Simulation summary

R-phase BiFeO3; DFT (PBE); calculated lowest direct bandgap: 1.037 eV
NiFe in Pm-3m; DFT (PBEsol); E_form: 0.11 eV atom⁻¹
MoO2 in P42/mnm, on the lattice of PbO2; DFT (PBEsol) (remark: without LO-TO splitting); highest phonon wavenumber at q = 0 (without LO–TO splitting): 376 cm-1; vs measured: MoO2 (monoclinic, P21/c): highest zone-centre phonon 740 cm⁻¹ (film, Raman spectroscopy)
ScMn2 Laves phase; DFT (PBE); density of states within about 0.4 eV of the Fermi energy: 1.150 states/eV per atom
Fe3Ni5Zn2 in P4/mmm, +6.75% shear strain between [100] and [001]; DFT (PBE); density of states within about 0.2 eV of the Fermi energy: 0.598 states/eV per atom; spin polarization near the Fermi level: -37.89 %; maximum site-projected spin moment: 2.679 μB; E_strain: 18.91 meV per atom; shear stress: 7.692 GPa
InAl3O6 in R32, R3 order with 38% unlike pairs; DFT (PBEsol); ΔE relative to the R3 ordered structure (50% unlike pairs): 4.947 meV per atom; hole eff. mass (directional harmonic avg.): 1.767 m0
Pb2Zr2P3Cl3 in P-6m2; r2SCAN+SOC; volume: 23.0 Å³ per atom
MgLu2Al in Fm-3m; vdW-DF-cx; density of states within about 0.2 eV of the Fermi energy: 0.550 states/eV per atom; avg. Fermi velocity vF: 4.335 10⁵ m/s
GeSi2N4 in R3m, -2.4% uniaxial strain along [1-100]; GFN1-xTB (tight binding); E_strain: 6.976 meV per atom; uniaxial stress σ (positive in tension): -9.980 GPa
1T-TiTe2 in P-3m1; PBE+D3(BJ); calculated density: 6.678 g/cm3; mean distance to the closest neighbouring atom: 2.748 angstrom; a-axis lattice constant: 3.695 angstrom; c lattice constant: 6.375 angstrom; mean Ti-site bond distance (CN = 6): 2.748 angstrom; vs measured: density 6.34 g/cm³ (hexagonal), a = 3.782, c = 6.552 Å (hexagonal)
GaB5N6 in P-62m; rev-vdW-DF2; E_form: -1.03 eV atom⁻¹
TaV3O8 in Cmmm; DFT (PBE); magnetic moment per atom: 0.33 μB per atom
ordered ZnS0.5Se0.5 in R3m, +0.8% uniaxial strain along [0001]; DFT (PBE); volume: 22.4 Å³ per atom
Ge2In2STe4 in Cm; DFT (PBE); density of states within about 0.2 eV of the Fermi energy: 0.297 states/eV per atom
η-Mo3Ni3C; DFT (PBE); maximum site-projected spin moment: 0.000 μB
brannerite-type CdV2O6 in C2/m, +3% biaxial strain in the (010) plane, other dimensions held; DFT (PBEsol); hole eff. mass (directional harmonic avg.): 1.304 m0; E_strain: 8.912 meV per atom; average in-plane stress (tensile positive): 3.527 GPa
Hf2SeTe3 in P3m1; LAK (remark: doubtful: it includes the strain energy of another functional's geometry); E_form: -0.80 eV atom⁻¹
alpha-Sn, at 0.5 GPa; PET-MAD-S 1.6 (machine-learned potential); enthalpy relative to the Pm-3m phase: -121.6 meV per atom
HfO2 in P42/nmc, +4.5% biaxial strain in the (001) plane, other dimensions held; DFT (PBE); calculated lowest direct bandgap: 3.921 eV; vs measured: unstrained HfO2 (monoclinic, P21/c): smallest direct gap 5.61 eV (powder, 300 K, diffuse reflectance)
D019 Ti3Sn in P63/mmc, at 6 GPa; PET-OMAD-S (machine-learned potential); volume: 16.5 Å³ per atom
PtPdNi2Ge4 in Pm, +2.25% biaxial strain in the (001) plane; DFT (PBEsol); first-shell Pt bond distance (max.): 2.955 angstrom; lattice strain Δd/d0 of the (001) planes: -2.700 %
FeAuGa2 in P4/mmm; DFT (PBEsol) (remark: doubtful); aggregate Young's modulus Y (VRH): 49.14 GPa
NiPt in R-3m; DFT-LDA; magnetic moment per atom: 0.46 μB per atom; vs measured: Ni0.5Pt0.5 (alloy, Fm-3m): saturation moment per atom 0.22 μB (average moment per atom)
GeSSe in P3m1, -2% uniaxial strain along [11-20]; PBE+D3(BJ); a-axis lattice constant: 3.506 angstrom; c lattice constant: 11.81 angstrom; calculated density: 4.924 g/cm3; mean distance to the closest neighbouring atom: 2.479 angstrom; shortest S–neighbor distance in the first coordination shell: 2.425 angstrom; first-shell S bond distance (max.): 2.466 angstrom; vs measured: unstrained GeSSe (α): density 4 g/cm³
HfTi2N3 in P21/m; DFT (PBEsol) (remark: doubtful: it includes the strain energy of another functional's geometry); total energy with respect to the P2/m-ordered phase: -7.748 meV per atom
ordered HgSe0.4Te0.6 in R3m, +3% biaxial strain in the (001) plane; DFT (PBE) (remark: doubtful: the gap is so narrow that the bands may be crossed or inverted); calculated band-gap energy: 0.02 eV
InGaPAs in P3m1, -1.6% biaxial strain in the (0001) plane; r2SCAN meta-GGA; volume: 23.6 Å³ per atom
KTlTeCl6 in P42/mmc, at 1.5 GPa; DFT-LDA; volume: 24.6 Å³ per atom
AlBAs2 in R3m, on the lattice of AlBP2; DFT-LDA; mean distance to the closest neighbouring atom: 2.082 angstrom; average distance from the As site to the atoms in its nearest-neighbour shell: 2.120 angstrom
GaB2N2As in Cm, +1.2% biaxial strain in the (001) plane; DFT-LDA; volume: 10.0 Å³ per atom
Fe2MnPd3Ni2 in Pmmm; DFT-LDA (remark: not the ground state); magnetic moment per atom: 1.17 μB per atom
Ta2O5 in Cmmm, +2% biaxial strain in the (100) plane; DFT (PBEsol) (remark: doubtful); hole eff. mass (directional harmonic avg.): 2.289 m0